Computed values

| Crystal | Symmetry | System | Theory | Remark | Result | experimental value |
|---|---|---|---|---|---|---|
| Si3CGe2 | No. 156 | (0001) in-plane biaxial strain of -4.5% | GFN1-xTB (tight binding) | - | density of electronic states g(E) within roughly 0.2 eV on either side of the Fermi level 0.182 states/eV per atom; ΔE vs. the undeformed cell 42.26 meV per atom; mean in-plane normal stress in the tension-positive convention -8.239 GPa | - |
| YTaP2Cl2 | No. 187 | - | rev-vdW-DF2 | doubtful | density of electronic states g(E) within roughly 0.2 eV on either side of the Fermi level 0.696 states/eV per atom | - |
| FeNbS4 | P-6m2 | +1.5% biaxial strain in the (0001) plane | rev-vdW-DF2 | - | density of electronic states g(E) within roughly 0.2 eV on either side of the Fermi level 0.721 states/eV per atom; degree of spin polarisation around EF -17.17 %; highest spin moment of any atom 1.519 μ_B; ΔE vs. the undeformed cell 4.543 meV per atom; mean in-plane normal stress in the tension-positive convention 2.789 GPa | - |
| Hf4TiC2N3 | No. 160 | -1.5% [0001] uniaxial strain | GGA-PBE | - | density of electronic states g(E) within roughly 0.2 eV on either side of the Fermi level 0.249 states/eV per atom | - |
| Ti2VCN2 | No. 156 | - | r2SCAN+rVV10 | - | density of electronic states g(E) within roughly 0.2 eV on either side of the Fermi level 0.450 states/eV per atom | - |
| PbSiGe2 | P-4m2 | - | optB86b-vdW | doubtful | density of electronic states g(E) within roughly 0.2 eV on either side of the Fermi level 0.114 states/eV per atom | - |
| TaSi2C3 | No. 156 | (0001) in-plane biaxial strain of +1% | r²SCAN | - | density of electronic states g(E) within roughly 0.2 eV on either side of the Fermi level 0.325 states/eV per atom | - |
| Hf2V2CN3 | No. 12 | (100) in-plane biaxial strain of +3% | RPBE | - | density of electronic states g(E) within roughly 0.2 eV on either side of the Fermi level 0.590 states/eV per atom | - |
| Hf3TiN4 | No. 221 | lattice fixed to that of Hf3ZrN4 | LDA | - | density of electronic states g(E) within roughly 0.2 eV on either side of the Fermi level 0.393 states/eV per atom | - |
| Hf2Pd | I4/mmm | on the lattice of Ti2Pd | GGA-PBEsol | - | density of electronic states g(E) within roughly 0.2 eV on either side of the Fermi level 0.479 states/eV per atom | - |
| TaW2N3 | No. 187 | (0001) in-plane biaxial strain of -2% | GGA-PBEsol | - | density of electronic states g(E) within roughly 0.2 eV on either side of the Fermi level 0.410 states/eV per atom | - |
| PtHgPb | No. 74 | - | LDA | - | density of electronic states g(E) within roughly 0.2 eV on either side of the Fermi level 0.415 states/eV per atom | - |
| Nb5C2N3 | C2/m | - | revPBE | - | density of electronic states g(E) within roughly 0.2 eV on either side of the Fermi level 0.442 states/eV per atom | - |
| HfPtSe2Te2 | No. 10 | under 2 GPa pressure | r2SCAN+D3(BJ) | - | density of electronic states g(E) within roughly 0.2 eV on either side of the Fermi level 0.196 states/eV per atom | - |
| sodium disulfide | No. 216 | - | PBE+D3(BJ) | - | density of electronic states g(E) within roughly 0.2 eV on either side of the Fermi level 3.012 states/eV per atom; mean Fermi speed 1.171 10⁵ m/s | - |
| hcp nickel | - | - | r²SCAN | - | density of electronic states g(E) within roughly 0.2 eV on either side of the Fermi level 1.827 states/eV per atom; degree of spin polarisation around EF -85.37 %; highest spin moment of any atom 0.785 μ_B | Ni (Fm-3m): ordered moment 0.6 μB (for Ni, reduced to saturation at 0 K) |
| Co3GeSi2 | Cmmm | +2% biaxial strain in the (010) plane, other dimensions held | GGA-PBEsol | - | density of electronic states g(E) within roughly 0.2 eV on either side of the Fermi level 0.858 states/eV per atom; degree of spin polarisation around EF -52.90 %; highest spin moment of any atom 0.613 μ_B; mean in-plane normal stress in the tension-positive convention 7.763 GPa | - |
| SbNbSe4 | - | sheet, +3% biaxial strain in its plane | RPBE | - | density of electronic states g(E) within roughly 0.2 eV on either side of the Fermi level 0.181 states/eV per atom | - |
| A15 Nb3Ge | Pm-3n | +2% biaxial strain in the (110) plane | GGA-PBEsol | - | density of electronic states g(E) within roughly 0.2 eV on either side of the Fermi level 1.226 states/eV per atom | - |
| γ-ZrH | P42/mmc | - | GGA-PBEsol | - | density of electronic states g(E) within roughly 0.2 eV on either side of the Fermi level 0.529 states/eV per atom; mean Fermi speed 3.635 10⁵ m/s | - |
| C15 NbCr2 | Fd-3m | - | r²SCAN | - | density of electronic states g(E) within roughly 0.2 eV on either side of the Fermi level 0.924 states/eV per atom | - |
| NbPbPCl | - | freestanding sheet | GGA-PBE | doubtful | density of electronic states g(E) within roughly 0.2 eV on either side of the Fermi level 0.324 states/eV per atom | - |
| TaNb2C3 | No. 164 | - | r²SCAN | - | density of electronic states g(E) within roughly 0.2 eV on either side of the Fermi level 0.326 states/eV per atom | - |
| CuAl3 | No. 164 | - | GGA-PBE | - | density of electronic states g(E) within roughly 0.2 eV on either side of the Fermi level 0.344 states/eV per atom; mean Fermi speed 9.984 10⁵ m/s; polycrystalline shear modulus in the Voigt-Reuss-Hill approximation 35.68 GPa; E_VRH 94.87 GPa; single-crystal elastic constant C11 136.4 GPa; single-crystal elastic constant C12 67.01 GPa | - |